Simulation summary

According to DD-RSH-CAM, a neutral H interstitial in B-tantala (28-site supercell) has a theoretical widest gap in the density of states around E_F of 4.204 eV, a theoretical energy of the lowest unoccupied state relative to the highest occupied state of 1.094 eV, a net μ_spin per cell of 0.999 Bohr magnetons and a maximum local spin moment of 0.538 Bohr magnetons. In experiments on undoped Ta2O5 (Amm2), the band gap is 4.0 eV (powder, diffuse reflectance).
At the MS-PBEl level, ZrW2CrMo2N6 (P312) (remark: doubtful: the cell and its end members may not have kept one structure) shows an energy relative to the composition-weighted average of ZrW2Mo3N6 and ZrW2Cr3N6 in their P312 forms of 29.04 meV atom⁻¹.
At the r²SCAN+rVV10 level, a neutral H interstitial in La2CoPtO6 (P2_1/c) (40-site supercell) shows a theoretical widest gap in the density of states around E_F of 0.263 eV and a theoretical energy of the lowest unoccupied state relative to the highest occupied state of 0.263 eV.
According to r²SCAN+rVV10, the (010) TiNiCu2 surface (P2_1/m) (5.6 Å thick film) has a WF of 4.14 eV.